With r²SCAN, we obtain for VMo2CrO6 (R3) (at 2 GPa) an atomic volume of 9.7 Å³ per atom.
Calculations on Zr5AlC2 (P-6m2) with PET-OMAD-S (machine-learned potential) yield an atomic volume of 17.5 Å³ per atom.
With vdW-DF3-opt2, we obtain for TiVN (P4/nmm) an atomic volume of 10.9 Å³ per atom.
Calculations on Ra2ZrSnO6 (Fm-3m) (+2% biaxial strain in the (001) plane) with PET-MAD-S 1.6 (machine-learned potential) yield an atomic volume of 15.7 Å³ per atom.
With vdW-DF-cx, we obtain for BaCaS2 (R-3m) an atomic volume of 27.3 Å³ per atom.
With MS-PBEl, we obtain for Hf3Si2 (P4/mbm) an atomic volume of 17.8 Å³ per atom.
Calculations on LiTiRhPb (F-43m) with rSCAN yield an atomic volume of 16.1 Å³ per atom.
Calculations on Mg2STe (P3m1) (-3% uniaxial strain along [0001]) with vdW-DF3-opt2 yield an atomic volume of 27.5 Å³ per atom.
Calculations on Cu3AsSe4 (P-43m) with vdW-DF3-opt2 yield an atomic volume of 21.6 Å³ per atom.
With r²SCAN, we obtain for SrCuO2 (Cmcm) (at 2.5 GPa) an atomic volume of 13.9 Å³ per atom.
Calculations on InAl3As2Sb2 (R3m) (at 3 GPa) with HSE06 yield an atomic volume of 26.3 Å³ per atom.
Calculations on LaY2C3O9F3 (Amm2) with r²SCAN yield an atomic volume of 11.4 Å³ per atom.
With PBEsol, we obtain for FeRh3Ga2 (P4/mmm) an atomic volume of 13.2 Å³ per atom.
Calculations on AgGaSe2O8 (C2/m) with r²SCAN yield an atomic volume of 13.3 Å³ per atom.
Calculations on K4AgCl5 (R-3m) with PBEsol yield an atomic volume of 27.7 Å³ per atom.
Calculations on Be2Zn2TeSe3 (Pm) (+1% biaxial strain in the (100) plane) with PBEsol yield an atomic volume of 21.1 Å³ per atom.
With PBEsol, we obtain for Co3Si (Pm-3m) (-0.75% biaxial strain in the (111) plane) an atomic volume of 10.0 Å³ per atom.
Calculations on InGaAl2Sb2As2 (Cm) with PBEsol yield an atomic volume of 21.7 Å³ per atom.
With PET-OMat-S (machine-learned potential), we obtain for Sn3Ge2SiN8 (R3m) an atomic volume of 11.6 Å³ per atom.
With r²SCAN, we obtain for SrSe3 (P-42_1m) an atomic volume of 26.3 Å³ per atom.
In experiments on SrO (Fm-3m), the volume is 17.19 Å³/atom (298 K, diffraction). With r²SCAN, we obtain for SrO (P63/mmc) an atomic volume of 20.4 Å³ per atom.
With PBEsol, we obtain for TiMo4Al3 (I4/mmm) an atomic volume of 15.1 Å³ per atom.
Calculations on Ga2BP3 (Cmc2_1) (-0.75% uniaxial strain along [010]) with PET-OMAD-S (machine-learned potential) yield an atomic volume of 16.6 Å³ per atom.
With r²SCAN+SOC, we obtain for Zr4Si3Ge5 (Cm) an atomic volume of 17.7 Å³ per atom.